Calculated properties

formula	space group	system	measured	theory	remark	result
Zn4Si2O7(OH)2·H2O	No. 44	-	bulk modulus = 74 GPa (hemimorphite, adiabatic, Hill average from single-crystal moduli)	RPBE	-	bulk modulus B0 72 GPa
TlPbI3 (thallium lead iodide)	No. 63	-	a = 4.622, b = 14.871, c = 11.814 Å (295 K, powder X-ray diffraction, on the paper's own axes)	optB86b-vdW	-	unit cell dimension a 4.619 Å; b-axis length 14.907 Å; c 11.851 Å
rock-salt rubidium bromide	No. 225	lattice parameters and atomic positions from r2SCAN+rVV10	band gap = 7.2 eV (rock salt, mostly low-temperature values)	evGW0	-	calculated bandgap energy 7.73 eV
stibnite antimony(III) sulfide	-	-	cohesive energy = 3.12 eV per atom (heats of formation)	r2SCAN+rVV10	-	atomization energy per atom 3.28 eV per atom
stannite copper cadmium tin selenide	-	-	a = 5.832 Å (tetragonal)	revPBE	-	unit cell dimension a 5.972 Å; c 11.716 Å
FeTi	No. 221	-	a = 2.976 Å (superlattice lines not definitely detectable, X-ray diffraction)	BEEF-vdW	-	unit cell dimension a 2.959 Å
O8Te3Zr	No. 206	-	volume = 15.06 Å³/atom (293 K, diffraction)	BLYP	-	mean atomic volume 17.4 Å3/atom
B1 lanthanum monosulfide	-	-	-	optB88-vdW	without LO-TO splitting	highest Γ-point phonon frequency 259 cm-1
c-boron phosphide	-	-	volume = 11.68 Å³/atom (diffraction)	PET-OMat (a learned potential that was trained on PBE), at its own relaxed structure and not DFT's	-	mean atomic volume 11.7 Å3/atom
gamma-tin(IV) nitride	-	-	-	PBE0	-	C33 299 GPa; C44 147 GPa; C66 147 GPa
green phase BaCuO5Tm2	-	-	-	PBE+D3	4f levels left out	calculated Eg^dir 0.85 eV
MnP-type palladium monogermanide	-	-	volume = 15.75 Å³/atom (diffraction)	PBE+D3	-	mean atomic volume 15.9 Å3/atom
CsGdHgSe3	No. 63	-	-	vdW-DF3-opt2	-	magnetic moment per atom 1.17 μB/atom
HoPO4 (holmium orthophosphate)	No. 141	-	bulk modulus = 152 GPa (zircon, single crystal, 300 K, high-pressure single-crystal XRD)	PBE+D3	-	bulk modulus B0 150 GPa
galena (lead sulphide)	-	lattice parameters and atomic positions from r2SCAN+rVV10	band gap = 0.41 eV (powder, diffuse reflectance)	B3LYP	-	calculated bandgap energy 1.28 eV
BiMg2O6V	No. 62	-	-	HSE06+D3	of the electrons alone, at long wavelengths	refraction index 1.91; birefringence Δn 0.131
D03-ordered triiron aluminide	-	-	Young's modulus = 141 GPa (D03, 298 K), C11 = 171 GPa (298 K), C12 = 131 GPa (sound velocities)	revPBE+D3	-	shear modulus (isotropic average) 87.8 GPa; E_iso 228 GPa; ν (polycrystalline) 0.300; C11 235 GPa; C12 168 GPa; C13 168 GPa
AuBe5-type ZrNi5	F-43m	-	formation enthalpy = -210 kJ/mol, or -0.362 eV per atom	RPBE	-	E_form -0.32 eV per atom
A15 trivanadium silicide	-	-	C11 = 233.6 GPa (single crystal, 77 K, ultrasonic), C12 = 120.9 GPa (A15, single crystal, 298 K), C44 = 77.1 GPa (single crystal, 77 K, ultrasonic)	PBE0	from a calculation that gave no moduli	C11 168 GPa; C12 221 GPa; C13 221 GPa; C33 168 GPa; C44 46.2 GPa; C66 46.2 GPa
HgS8Sb4	No. 15	-	volume = 24.06 Å³/atom (diffraction)	BEEF-vdW	-	mean atomic volume 27.6 Å3/atom
Cr7C3 (heptachromium tricarbide)	No. 62	-	Cr7C3 (hexagonal, P63mc): band gap = 0 eV (metallic, no gap)	rev-vdW-DF2	-	calculated bandgap energy 0.00 eV
cubic Laves phase Al2Ca	-	-	a = 8.02 Å (C15 Laves)	r2SCAN	-	unit cell dimension a 7.967 Å
CeCoIn5	No. 123	-	-	r2SCAN	-	C33 127 GPa; C44 37.9 GPa; C66 43.6 GPa
TbVO4	I41/amd	-	C11 = 240 GPa, C12 = 55 GPa	PBEsol	-	shear modulus (isotropic average) 50.7 GPa; E_iso 136 GPa; ν (polycrystalline) 0.339; C11 254 GPa; C12 49.6 GPa; C13 88.0 GPa
cubic silver(I) molybdate	-	-	formation enthalpy = -839.3 kJ/mol	MS2	-	E_form -1.11 eV per atom
InSb (indium(III) antimonide)	-	-	a = 6.479 Å (298 K)	r2SCAN	-	unit cell dimension a 6.558 Å
tetragonal zircon bismuth orthovanadate	No. 141	-	-	LAK	-	calculated Eg^dir 3.20 eV
matlockite-type bismuthyl iodide	-	-	-	PBE	-	E_form -0.96 eV per atom
chalcopyrite cadmium silicon arsenide	-	r2SCAN-optimized structure	band gap = 1.6 eV (chalcopyrite, 298 K)	evGW0	-	calculated Eg^dir 1.55 eV
cotunnite-type SnCl2	Pnma	on the r2SCAN+rVV10 structure	band gap = 3.9 eV	G₀W₀@PBE	-	calculated Eg^dir 4.76 eV
KB6 (potassium hexaboride)	No. 221	-	a = 4.233 Å (cubic)	r2SCAN0	-	unit cell dimension a 4.199 Å
NASICON-type O12P3RbTi2	-	-	a = 8.29, c = 23.53 Å (295 K, diffraction)	r2SCAN0	-	unit cell dimension a 8.277 Å; c 23.494 Å